Computed values

orthorhombic V2O5(010) surface (Pmmn, No. 59), slab thickness = 11.7 Å; DFT (r2SCAN); calculated bandgap energy: 1.4 eV; vs lab value: bulk V2O5 (Pmmn): band gap = 2.06 eV (powder, diffuse reflectance)
rock-salt NaBr (Fm-3m), (110) surface, 12.5 Å film; HSE06@PBE; calculated bandgap energy: 4.8 eV; vs lab value: bulk NaBr (rock-salt, Fm-3m): band gap = 7.5 eV (approximate)
Lu2Se3 (Immm); PBE0@PBE; calculated bandgap energy: 2.7 eV
orthorhombic HInO2(100) surface (Pmn21, No. 31), slab thickness = 6.7 Å; PBE0@PBE; calculated bandgap energy: 4.1 eV; vs lab value: HInO2 (Pmn21): optical gap = 3.7 eV (at an unstated temperature, by diffuse reflectance, on a powder)
HfZr2Se6 (P-31m); WC (remark: doubtful: the gap is so narrow that the bands may be crossed or inverted); calculated bandgap energy: 0.0 eV
trigonal In2GaP3(11-20) surface (P3m1, No. 156), slab thickness = 8.1 Å; HSE06@PBE; calculated bandgap energy: 2.0 eV
TiO2-II(001) surface (Pbcn, No. 60), slab thickness = 9.8 Å; PBEsol+U; calculated bandgap energy: 2.8 eV; vs lab value: TiO2 (Pbcn): optical gap = 3.18 eV (nanostructure, roughly, taken as an indirect gap, at an unstated temperature, by EELS and diffuse reflectance, on a nanocrystalline powder)
monoclinic CdGeI4 (Pm, No. 6), two-dimensional crystal, 2 monolayers; HSE06@PBE; calculated bandgap energy: 2.6 eV